Simulation summary

monoclinic InGa5As6(010) surface (#8), 18.6 Å slab
functional: DFT-LDA
remark: doubtful: it includes the strain energy of another functional's geometry
surface formation energy: 0.76 J m⁻²

ordered InSe0.5S0.5, 2D slab
functional: HSE
calculated largest energy gap near the Fermi level: 2.689 eV
calculated HOMO-LUMO gap: 2.689 eV

KInS2 (R-3m)
functional: HSE06@PBE
calculated Eg: 2.83 eV

hexagonal ordered Hf0.5Zr0.5 (#187), neutral Hf(Zr), 36-atom simulation cell
functional: GGA-PBE
average outward breathing displacement of the defect's nearest neighbours: -0.009 Å
max. displacement of host atoms: 0.010 Å

delta-NbNi3(100) surface, 8.5 Å slab
functional: r²SCAN
vacuum work function: 4.77 eV

CrOCl, sheet
functional: r²SCAN
magnetization M: 1.00 μB/atom

GeSb2Se2Te2, neutral Te(Se) (3-fold site) in a sheet, relative to the pure elements, supercell of 28 atoms
functional: GGA-PBE
formation energy E_f: 0.11 eV

monoclinic Ga6P3SbAs2 (#5)
functional: GGA-PBE
K0: 65 GPa

WTiC2 (R-3m)
functional: GGA-PBE
volume per atom: 10.3 Å^3/atom

CoNi2Si6 (I4/mmm), (100) surface, 5.7 Å film
functional: GGA-PBE
remark: doubtful: it includes the strain energy of another functional's geometry
surface formation energy: 1.48 J m⁻²

monoclinic HfTiS2Se2 (#8), 2D slab, 1-layer-thick film
functional: PET-OMat-S (machine-learned potential)
remark: doubtful: it includes the strain energy of another functional's geometry
ΔEf: -1.32 eV atom⁻¹

FeCoSi4 (C2/m), (100) surface, 12.3 Å film
functional: WC
remark: doubtful
density of electronic states g(E) within roughly 0.2 eV on either side of the Fermi level: 0.609 states/eV per atom

ThCr2Si2-type BaPd2As2 (#139)
functional: GGA-PBEsol
calculated Eg: 0.00 eV
experimental value: band gap = 0 eV (a metal, no gap)

tetragonal ordered LiCl0.5Br0.5 (#123), Ca(Li) (next to 2 Br and 4 Cl), 1 out of 16
functional: GGA-PBE
substitution energy E_sub: 1.70 eV

O1-lithium titanium disulfide, As(S), x_As = 25%
functional: GGA-PBEsol
density of electronic states g(E) within roughly 0.4 eV on either side of the Fermi level: 0.456 states/eV per atom

wolframite-type ScTaO4 (P2/c), neutral Ta-on-Sc antisite, 24-atom cell
functional: r²SCAN
remark: doubtful
maximum spin magnetic moment on a single atom: 0.551 Bohr magnetons